{"compound": "As1 Cr4 P1", "space_group": "P4/mmm", "system": "SL with (m, n) = (1, 1)", "method": "DFT (r2SCAN)", "remark": "not the ground state; doubtful", "volume [Å³/atom]": 16}
{"compound": "Sc4Hf2TlIn", "space_group": "P4/mmm", "system": "3 + 3 superlattice", "method": "HISS", "volume [Å³/atom]": 23}
{"compound": "manganese boride MnB", "space_group": "I4_1/amd", "measured": "MnB (Pnma): volume 8.59 Å³/atom (300 K, diffraction)", "method": "MACE-MPA-0 (machine-learned potential)", "volume [Å³/atom]": 8}
{"compound": "CdY3Al2 intermetallic", "space_group": "P4/mmm", "method": "r2SCAN+SOC", "volume [Å³/atom]": 24}
{"compound": "PtAuAg2 intermetallic", "space_group": "R3m", "method": "MACE-MPA-0 (machine-learned potential)", "volume [Å³/atom]": 17}
{"compound": "barium strontium copper silicide BaSrCu6Si2", "space_group": "P-4m2", "system": "SL with (m, n) = (1, 1)", "method": "hybrid DFT (HSE06)", "volume [Å³/atom]": 19}
{"compound": "BaPbTi2S6", "space_group": "P4/mmm", "system": "1 + 1 superlattice", "method": "DFT-PBEsol", "volume [Å³/atom]": 21}
{"compound": "Hg3 S2 Se1", "space_group": "Cc", "method": "Stillinger-Weber (force field)", "volume [Å³/atom]": 26}
{"compound": "Mo3Ir", "space_group": "Pm-3n", "method": "r2SCAN+SOC", "volume [Å³/atom]": 15}
{"compound": "Ag2CuNi intermetallic", "space_group": "Cmm2", "system": "SL with (m, n) = (2, 2)", "method": "PET-OMat-S (machine-learned potential)", "volume [Å³/atom]": 14}
{"compound": "IrPtAl2 intermetallic", "space_group": "P-3m1", "system": "SL with (m, n) = (3, 3)", "method": "DFT-PBEsol", "volume [Å³/atom]": 14}
{"compound": "Al2 S1 Se2", "space_group": "I4_1md", "method": "PET-OMat-S (machine-learned potential)", "volume [Å³/atom]": 28}
{"compound": "VWIr4 intermetallic", "space_group": "P2/c", "system": "SL with (m, n) = (2, 2)", "method": "r2SCAN+D3(BJ)", "volume [Å³/atom]": 14}
{"compound": "MgZrCo2Ni2", "space_group": "P-4m2", "system": "2 + 2 superlattice", "method": "PET-OMat-S (machine-learned potential)", "volume [Å³/atom]": 13}
{"compound": "TaPd intermetallic", "space_group": "P4/nmm", "method": "DFT (r2SCAN)", "volume [Å³/atom]": 16}
{"compound": "lithium lutetium palladium silicide LiLuPdSi", "space_group": "F-43m", "method": "DFT-PBEsol", "volume [Å³/atom]": 16}
{"compound": "Sr2AgHgBi2 intermetallic", "space_group": "P3m1", "system": "SL with (m, n) = (2, 2)", "method": "DFT-PBEsol", "volume [Å³/atom]": 30}
{"compound": "IrPb2 intermetallic", "space_group": "Fm-3m", "method": "DFT (r2SCAN)", "volume [Å³/atom]": 24}
{"compound": "VSiO2", "space_group": "R-3m", "method": "DFT (r2SCAN)", "volume [Å³/atom]": 10}
{"compound": "hafnium manganese arsenide HfMn2As2", "space_group": "I4/mmm", "method": "DFT (r2SCAN)", "volume [Å³/atom]": 15}
{"compound": "SrLaRh intermetallic", "space_group": "Cmcm", "method": "hybrid DFT (HSE06)", "volume [Å³/atom]": 33}
{"compound": "α-Ta2C", "measured": "volume 13.77 Å³/atom (293 K, diffraction)", "method": "rVV10", "volume [Å³/atom]": 14}
{"compound": "Hf2ZrGeN4O2", "space_group": "P4mm", "system": "1 + 1 superlattice", "method": "DFT (r2SCAN)", "volume [Å³/atom]": 16}
{"compound": "W2Pd4CdAu", "space_group": "R-3m", "system": "1 + 1 superlattice", "method": "DFT-PBEsol", "volume [Å³/atom]": 16}